Simulation summary

PET-MAD-S 1.6 (machine-learned potential) predicts that ZnPb$_{2}$Se$_{2}$Te in P-3m1, trigonal has a cell volume per atom of 27 Å³/atom.
hybrid DFT (HSE06) predicts that ScMoN3 in Pmc21 has a softest optical mode frequency at q = 0 (negative if unstable) of 102.0 1/cm.
r²SCAN+SOC predicts that SrMg2PtCd in I4mm has a density of electronic states g(E) within roughly 0.2 eV on either side of the Fermi level of 0.469 states/eV per atom.
AM05 gives MoNaCsCl$_{6}$ in P312, trigonal a density of electronic states g(E) within roughly 0.2 eV on either side of the Fermi level of 0.827 states/eV per atom, a spin polarization around the Fermi energy of 100 % and a largest on-site spin moment of 1.308 Bohr magnetons.
r²SCAN+rVV10 predicts that Mn$_{3}$Cd$_{3}$Se$_{4}$Te$_{2}$ in P3m1, trigonal (remark: not the ground state) has a largest on-site spin moment of 4.523 Bohr magnetons.
DFT (r2SCAN) gives Al4N3P in P3m1 a cell volume per atom of 12 Å³/atom.
HSE06+D3(BJ) predicts that Cr$_{2}$CP$_{2}$ in R-3m, rhombohedral has a formation energy per atom of 0.2 eV atom⁻¹.
PBEsol+D3(BJ) predicts that silver nitrate in R-3c, rhombohedral has a cell volume per atom of 12 Å³/atom. In experiments on AgNO3 (Pbca), the volume is 12.97 Å³/atom (diffraction).
DFT-PBEsol gives V3MoSi2 in Cmmm (on the lattice of Ti3MoSi2) a density of electronic states g(E) within roughly 0.2 eV on either side of the Fermi level of 1.006 states/eV per atom.
PET-OMat-S (machine-learned potential) predicts that TiHfSi in P-62m, hexagonal (remark: without LO-TO splitting) has a top zone-centre optical mode of 433 1/cm.
r²SCAN+D3(BJ) predicts that ordered Hf$_{0.5}$Ti$_{0.5}$SnC$_{2}$ in P3m1, trigonal has an ε(0) of 17.
DFT-PBEsol predicts that barium orthogermanate in I4/mmm, tetragonal has an ε(0) of 27.